We ran r2SCAN+U on triclinic SrCa₇Mn₈O₂₁ in P1 and found that its mean net atomic charge of Sr from Bader analysis is 1.59 e, its mean net atomic charge of Ca from Bader analysis is 1.59 e, its mean net atomic charge of Mn from Bader analysis is 1.79 e and its mean net atomic charge of O from Bader analysis is -1.29 e. We ran r2SCAN meta-GGA on rhombohedral Rb₂Rh(IO₃)₆ in R3̄ and found that its mean net atomic charge of Rb from Bader analysis is 0.90 e, its mean net atomic charge of Rh from Bader analysis is 1.73 e, its mean net atomic charge of I from Bader analysis is 2.67 e and its mean net atomic charge of O from Bader analysis is -1.09 e. We ran r2SCAN meta-GGA on Mg2AgGaAl in P21/m and found that its silver electric field gradient (Vzz) is 9.05 ×10²¹ V/m², its ηQ(Ag) is 0.47, its gallium electric field gradient (Vzz) is 6.57 ×10²¹ V/m², its ηQ(Ga) is 0.23, its Ga quadrupolar coupling constant CQ (absolute value) is 27.2 MHz and its highest ν_NQR(Ga) is 13.7 MHz. We ran r2SCAN meta-GGA on tetragonal RbLi₂H₃ in I4/mmm and found that its electron effective mass in the ab plane is 0.51 mₑ and its electron effective mass along the c axis is 0.53 mₑ. When weberite-type Nd₃NbO₇ in Pnma is calculated with r2SCAN meta-GGA, the formation energy per atom is -3.52 eV/atom. In experiments on GeV4S8 (F-43m), the bulk modulus is 105 GPa (give or take 4, at room temperature, by x-ray diffraction under pressure, on a powder). We ran r2SCAN meta-GGA on tetragonal GeV₄S₈ in I4̄m2 and found that its bulk modulus K is 64 GPa. When monoclinic AsP₃ in Cm is calculated with r2SCAN+rVV10, the hydrostatic bulk modulus is 25.3 GPa. When monoclinic Na₃HfF₇ in Cm is calculated with r2SCAN meta-GGA, the energy offset between the first and second valence bands is 0.10 eV. When tetragonal Sr₄Zr₃O₁₀ in I4/mmm is calculated with r2SCAN + SOC, the valence-band spin splitting is 0.00 meV, the VB spin-splitting coefficient α is 0.00 eV Å, the conduction-band spin splitting is 0.00 meV and the coefficient α of the linear-in-k spin splitting in the conduction band is 0.00 eV Å. When tetragonal NdIrSi₃ in I4mm is calculated with r2SCAN meta-GGA, the occupation n_5d per Nd atom is 2.3, the normalized first moment of the occupied Nd 5d projected density of states about EF is -3.44 eV, the occupation n_5d per Ir atom is 8.1, the normalized first moment of the occupied Ir 5d projected density of states about EF is -3.95 eV, the occupation n_3p per Si atom is 2.7 and the normalized first moment of the occupied Si 3p projected density of states about EF is -4.26 eV. When tetragonal ordered Hf₀.₅Ti₁.₅Zn in P4/mmm is calculated with r2SCAN meta-GGA, the volume-specific absorption cross-section σ_abs/V of a small sphere in H₂O (400–700 nm) is 17 μm²/μm³ and the volume-specific absorption cross-section σ_abs/V of a small sphere in H₂O (700–1350 nm) is 4.8 μm²/μm³. We ran r2SCAN meta-GGA on orthorhombic Y₂BiOsO₈ in Cmmm and found that its net magnetization is 0.07 μB/atom. We ran r2SCAN meta-GGA on La2Pd4InP3 in P-4m2 and found that its lanthanum electric field gradient (Vzz) is -6.85 ×10²¹ V/m², its ηQ(La) is 0.66, its La quadrupolar coupling constant CQ (absolute value) is 34.1 MHz, its highest ν_NQR(La) is 6.98 MHz, its indium electric field gradient (Vzz) is -15.8 ×10²¹ V/m² and its ηQ(In) is 0.00. In experiments on CdTe (ZnS type, F-43m), the formation enthalpy is -24.33 kcal/mol, or -0.5275 eV/atom (298 K). When orthorhombic cadmium telluride in Pbca is calculated with r2SCAN+rVV10, the formation energy per atom is -0.46 eV/atom. We ran r2SCAN meta-GGA on monoclinic Ba₂LaHfO₆ in C2/m and found that its shear modulus is 42.1 GPa, its Young's modulus E is 112 GPa, its Poisson ratio is 0.33, its D_calc is 6.85 g/cm3, its hydrostatic bulk modulus is 107 GPa and its A^U is 0.35. We ran r2SCAN shifted to the HSE06 gap on Ca7H12Cl2 in P-6 and found that its n(E ⊥ c) at 589 nm is 1.99 and its refractive index along the c axis at 589 nm is 1.96. We ran r2SCAN meta-GGA on orthorhombic Ta₆Cr₅Al in Immm and found that its PDOS(EF) of tantalum 5d orbitals per eV per atom of Ta is 0.41, its PDOS(EF) of chromium 3d orbitals per eV per atom of Cr is 1.02 and its PDOS(EF) of aluminum 3p orbitals per eV per atom of Al is 0.31. When monoclinic Au₅AlSn in C2/c is calculated with r2SCAN meta-GGA, the mean net atomic charge of Au from Bader analysis is -0.56 e, the mean net atomic charge of Al from Bader analysis is 1.99 e and the mean net atomic charge of Sn from Bader analysis is 0.83 e. We ran r2SCAN meta-GGA on orthorhombic indium phosphate in C222₁ and found that its effective mass of holes in the b direction is 3.4 mₑ, its hole effective mass along a is 5.4 mₑ and its hole mass parallel to the c-axis is 36 mₑ. When C22H14BrN3 in Cc is calculated with HSE06 hybrid DFT, the calculated minimum direct band gap is 3.17 eV and the calculated band gap with SOC is 3.16 eV. We ran r2SCAN meta-GGA on hexagonal Sc₄SnSbN₂ in P6̄m2 and found that its interband imaginary permittivity ε″ at 3 eV is 8.7 and its interband imaginary permittivity ε″ at 5 eV is 7.1. When trigonal ordered MnTe₀.₅Se₁.₅ in P3̄m1 is calculated with r2SCAN+rVV10, the Te local moment is -0.22 μ_B and the Se local moment is -0.18 μ_B. When ZrRuIn5 in P4/mmm is calculated with r2SCAN meta-GGA, the unscreened Drude ħω_p is 4.60 eV, the lowest principal unscreened plasma frequency is 4.32 eV, the energy of the lowest plasmon mode is 12.99 eV, the solar absorptance of an opaque sample is 46 %, the visible light transmittance of a 10 nm film is 26 % and the width of the hyperbolic region is 0.00 eV. We ran r2SCAN shifted to the HSE06 gap on monoclinic KZnPuO₅ in C2/c and found that its index of refraction for b-polarized light (589 nm) is 2.32, its refractive index at 589 nm for light polarized at 13° to a is 2.33 and its refractive index (589 nm, 13° from c) is 2.39. We ran r2SCAN meta-GGA on tetragonal SrScMgPt₂ in I4̄m2 and found that its volume-specific absorption cross-section σ_abs/V of a small sphere in H₂O (400–700 nm) is 20 μm²/μm³ and its volume-specific absorption cross-section σ_abs/V of a small sphere in H₂O (700–1350 nm) is 7.7 μm²/μm³. We ran r2SCAN meta-GGA on rhombohedral Ba₂Zn₁₇ in R3̄m and found that its mean net atomic charge of Ba from Bader analysis is 1.11 e and its mean net atomic charge of Zn from Bader analysis is -0.13 e. When trigonal La₂Cu₇Al₁₂ in P3̄ is calculated with r2SCAN meta-GGA, the formation energy per atom is -0.32 eV/atom. We ran r2SCAN meta-GGA on monoclinic ZrAu₂Zn₆ in C2/m and found that its unscreened Drude ħω_p is 4.50 eV, its lowest principal unscreened plasma frequency is 3.57 eV, its energy of the lowest plasmon mode is 12.71 eV, its localized surface plasmon resonance quality factor −ε1/ε2 at 633 nm is 0.12, its solar absorptance of an opaque sample is 37 % and its visible light transmittance of a 10 nm film is 16 %. When Ca2AgO3 in C2/m is calculated with r2SCAN meta-GGA, the bulk modulus K is 108 GPa. We ran r2SCAN+rVV10 on monoclinic Ca₃CeTh₂As₆ in C2/m and found that its mean net atomic charge of Ca from Bader analysis is 1.45 e, its mean net atomic charge of Ce from Bader analysis is 1.68 e, its mean net atomic charge of Th from Bader analysis is 2.01 e and its mean net atomic charge of As from Bader analysis is -1.67 e. When monoclinic Ta₃Se₄ in C2/m is calculated with r2SCAN meta-GGA, the logarithmic volume derivative of the magnetic moment is 6.17 and the hydrostatic bulk modulus is 97.5 GPa. We ran r2SCAN meta-GGA on orthorhombic PrPt in Cmcm and found that its N(EF) is 0.64 per eV per atom.